How well do first-principles methods describe C12H26N6O8 (P-1)?

Volume
- calculated, r2SCAN+rVV10: 7.81 Å³/atom
- measured: 8.24 Å³/atom (100 K, diffraction)